Simulation summary

## zirconium titanium germanide ZrTi3Ge2 (Fmm2, #42)
SevenNet-0 (machine-learned potential) results
volume: 17.7 Å^3/atom

## sodium indium arsenide NaInAs (C2/m, #12)
DFT (PBEsol) results
volume: 24.6 Å^3/atom

## fcc Cu
DFT (PBEsol) results
volume: 11.5 Å^3/atom
experimental value: volume = 11.83 Å³/atom (diffraction)

## Be2Hg6S5Se3 (P3m1, #156)
DFT (PBEsol) results
volume: 23.7 Å^3/atom